Simulation summary

When Sc8ZrC6 (R-3) (at 1.5 GPa) is calculated with r2SCAN+SOC, the near-Fermi-level density of states (DOS, window half-width ≈ 0.4 eV) is 0.423 states/eV per atom.

We ran r2SCAN on ordered YNi4Si0.5Ge0.5 (Immm, orthorhombic) (+1% biaxial strain in the (001) plane) and found that its near-Fermi-level density of states (DOS, window half-width ≈ 0.4 eV) is 0.624 states/eV per atom, its strain energy is 2.442 meV per atom and its mean in-plane stress σ∥ (positive = tensile) is 2.858 GPa.

We ran LDA on NiCo3Si8 (nickel cobalt silicide) (Cmmm, orthorhombic) and found that its near-Fermi-level density of states (DOS, window half-width ≈ 0.4 eV) is 0.286 states/eV per atom.

In the lab, unstrained Mn2Ga5 (P4/mbm) shows an ordered moment of 1.777 μB (for Mn, neutron diffraction). When Mn2Ga5 (P4/mbm) (+1.2% biaxial strain in the (110) plane) is calculated with HSE06, the near-Fermi-level density of states (DOS, window half-width ≈ 0.4 eV) is 0.344 states/eV per atom, the spin polarization P close to the Fermi level is -14.39 % and the largest on-site spin moment is 3.622 μ_B.

When Mo3Si4C7 (R3m) is calculated with r2SCAN (remark: doubtful: the average over energy may be far from the value at the Fermi level itself, and can even change the other way), the near-Fermi-level density of states (DOS, window half-width ≈ 0.4 eV) is 0.341 states/eV per atom.

We ran PBEsol on SrOsFeO6 (strontium osmium iron oxide) (P-31m, trigonal) (remark: not the ground state; doubtful) and found that its near-Fermi-level density of states (DOS, window half-width ≈ 0.4 eV) is 0.452 states/eV per atom.

When NbPt4Se8Te2 (P3m1, trigonal) is calculated with optPBE-vdW, the near-Fermi-level density of states (DOS, window half-width ≈ 0.4 eV) is 0.356 states/eV per atom.

We ran HISS on the Ni-Pd-Ag-Bi compound Ni3Pd3AgBi (Amm2, orthorhombic) (spins alternating (001) planes) (remark: doubtful: the run may have ended in a false, metastable or unconverged electronic or spin state) and found that its near-Fermi-level density of states (DOS, window half-width ≈ 0.4 eV) is 0.305 states/eV per atom.

When the Ti-Ni compound TiNi5 (P6_3/mmc, hexagonal) is calculated with HSE06, the near-Fermi-level density of states (DOS, window half-width ≈ 0.4 eV) is 0.749 states/eV per atom.

When TaHf7N4 (tantalum hafnium nitride) (P3m1, trigonal) (+1.6% biaxial strain in the (0001) plane) is calculated with r2SCAN, the near-Fermi-level density of states (DOS, window half-width ≈ 0.4 eV) is 0.516 states/eV per atom, the strain energy is 9.935 meV per atom and the mean in-plane stress σ∥ (positive = tensile) is 6.466 GPa.

We ran PBEsol on Ti3Mn5Co3Zn (P3m1) and found that its near-Fermi-level density of states (DOS, window half-width ≈ 0.4 eV) is 1.168 states/eV per atom, its spin polarization P close to the Fermi level is -1.11 % and its largest on-site spin moment is 1.052 μ_B.

We ran PBEsol on the Zr-Cr-Rh compound ZrCrRh2 (Pmmm, orthorhombic) and found that its near-Fermi-level density of states (DOS, window half-width ≈ 0.4 eV) is 0.847 states/eV per atom and its largest on-site spin moment is 2.900 μ_B.

When VTi2Si3C6 (P3m1) (+1% uniaxial strain along [11-20]) is calculated with optB88-vdW, the near-Fermi-level density of states (DOS, window half-width ≈ 0.4 eV) is 0.312 states/eV per atom.

When NiAg8In5 (Amm2) (at 20 GPa) is calculated with PBEsol, the near-Fermi-level density of states (DOS, window half-width ≈ 0.4 eV) is 0.296 states/eV per atom.

When TaWN2 (tantalum tungsten nitride) (P-3m1, trigonal) (on the lattice of TaNbN2) is calculated with r2SCAN, the near-Fermi-level density of states (DOS, window half-width ≈ 0.4 eV) is 0.369 states/eV per atom.

When Ni6Ag2Sn4BiSb (P1, triclinic) is calculated with PBEsol, the near-Fermi-level density of states (DOS, window half-width ≈ 0.4 eV) is 0.488 states/eV per atom.